compound & symmetry & case & method & remark & result & experiment \\
\hline
shirokshinite (K0.5Na0.5MgSi2O5F) & - & -4.5% [100] uniaxial strain & GGA-PBEsol & - & energy difference ΔE with respect to the unstrained lattice 15.25 meV atom⁻¹; axial stress under uniaxial loading (tensile positive) -8.601 GPa & - \\
Ag2SnSSe2 & Cmc21, #36 & - & DFT-LDA & doubtful: it includes the strain energy of another functional's geometry & formation enthalpy -0.2 eV per atom & - \\
ordered Sn0.125Si0.875 & P-4m2, #115 & +2.4% biaxial strain parallel to (001) & TASK & - & calculated band gap 0.5 eV & - \\
ordered Ga0.75Al0.25N & R3m, #160 & +0.8% [11-20] uniaxial strain & HSE06 hybrid DFT & - & calculated band gap 3.4 eV & Ga0.75Al0.25N (alloy, P63mc): band gap 3.95 eV (film, 106 nm, 300 K, spectroscopic ellipsometry) \\
Zn2ScNO2 & Cmc21, #36 & in the unit cell of Zn2GaNO2 & HSE06 hybrid DFT & - & mean nearest-neighbour distance 1.940 Å; ⟨d_NN⟩ (Sc site, 4-fold coordination) 2.007 Å & - \\
ordered Ca5Mg0.5Cd0.5 & I4/mmm, #139 & - & DFT-LDA & doubtful: it includes the strain energy of another functional's geometry & formation enthalpy -0.1 eV per atom & - \\
Li2LuYSe4 & P2/m, #10 & in the unit cell of Li2LaYSe4 & r2SCAN+D3(BJ) & - & average high-frequency dielectric constant 5.767; zero-frequency electronic refractive index (directional average) 2.401 & - \\
Mg2SiGe2 & Cm, #8 & - & PET-OMat-S (machine-learned potential) & doubtful: it relaxed to a cell whose proportions differ from the given one's by over 8% & formation enthalpy 0.1 eV per atom & - \\
antiperovskite Ni3ZnC & - & +0.8% biaxial strain parallel to (001) & r2SCAN meta-GGA & - & atomic volume 11 A^3/atom & - \\
NaAg3TiS4 & P-43m, #215 & - & r2SCAN meta-GGA & - & calculated band gap 1.8 eV & - \\
RbMgAgTe2 & I-4m2, #119 & under uniaxial strain of +1% in the [001] direction, other dimensions fixed & r2SCAN meta-GGA & - & energy difference ΔE with respect to the unstrained lattice 0.354 meV atom⁻¹; axial stress under uniaxial loading (tensile positive) 0.345 GPa & - \\
RuPt2 & P-3m1, #164 & - & PET-OMAD-S (machine-learned potential) & - & formation enthalpy 0.0 eV per atom & - \\
CeNiAs & P63/mmc, #194 & - & HSE06 hybrid DFT & - & formation enthalpy -1.5 eV per atom & - \\
BeAg2I2Br2 & Fmm2, #42 & - & HSE06+BSE & - & index of refraction at 589 nm (excitons included) 2.164 & - \\
MgCdPb2As4 & I-4 & - & HSE06 hybrid DFT & - & atomic volume 30 A^3/atom & - \\
VGaF6 & R-3, #148 & in the unit cell of NiGaF6 & r2SCAN meta-GGA & - & lowest ω_opt(Γ) (< 0 if imaginary) 163.2 cm^-1 & - \\
GaBiSe & P21/m, #11 & - & HSE06+D3(BJ) & - & average electron effective mass 0.55 mₑ & - \\
Bi2OS2 & P4/nmm, #129 & +1% biaxial strain parallel to (001) & HSE06+D3 & - & atomic volume 22 A^3/atom & - \\
Au2AgIn & C2/m & - & DFT-LDA & - & N(E) within ~0.2 eV of E_F 0.314 states/eV per atom; average Fermi velocity 11.20 10⁵ m/s & - \\
AuInSn & P63mc, #186 & - & DFT-LDA & - & N(E) within ~0.2 eV of E_F 0.432 states/eV per atom & - \\
Lu3SeP2 & Immm, #71 & - & DFT-LDA & - & atomic volume 20 A^3/atom & - \\
Ir2Cd3 & P-3m1, #164 & - & HSE06 hybrid DFT & - & atomic volume 19 A^3/atom & - \\
ScAlCO & P63mc, #186 & -0.8% [1-100] uniaxial strain & HSE06+BSE & - & binding energy E_b of the lowest-energy direct exciton 0.341 eV; index of refraction at 589 nm (excitons included) 3.021 & - \\
NiCoO2 & R-3m, #166 & +3.6% biaxial strain parallel to (0001) & GGA-PBEsol & - & lowest ω_opt(Γ) (< 0 if imaginary) 190.0 cm^-1 & - \\
ZrInAl2 & P4/mmm, #123 & - & PET-OMAD-S (machine-learned potential) & - & lowest ω_opt(Γ) (< 0 if imaginary) 126.3 cm^-1 & - \\
2H-tungsten diselenide & - & shear strain of +1.8% between the [11-20] and [0001] directions & GFN1-xTB (tight binding) & - & energy difference ΔE with respect to the unstrained lattice 0.323 meV atom⁻¹; shearing stress (τ) 0.296 GPa & - \\
barium titanium sulfide & R-3c, #167 & - & HSE06 hybrid DFT & - & formation enthalpy -1.8 eV per atom & - \\
B2 nickel monoaluminide & Pm-3m, #221 & shear strain of +3% between the [110] and [001] directions & CHGNet 0.3.0 (machine-learned potential) & without LO-TO splitting & highest Γ-point phonon frequency 203 cm^-1 & - \\
LaCuSnS3 & P21/m, #11 & (001)-plane biaxial strain: +2%, cell clamped out of plane & GGA-PBEsol & - & energy difference ΔE with respect to the unstrained lattice 4.780 meV atom⁻¹; mean in-plane stress (negative in compression) 1.612 GPa & - \\
TaW & P4/nmm, #129 & - & DFT-LDA & - & atomic volume 16 A^3/atom & - \\
SrMg2TeO6 & R-3, #148 & - & GW (G0W0@HSE06) & - & calculated lowest direct band-gap energy E_dir 6.657 eV & - \\
ordered Mg0.5Cd0.25Zn0.25Se0.5S0.5 & C2, #5 & - & r2SCAN meta-GGA & - & calculated lowest direct band-gap energy E_dir 2.532 eV & - \\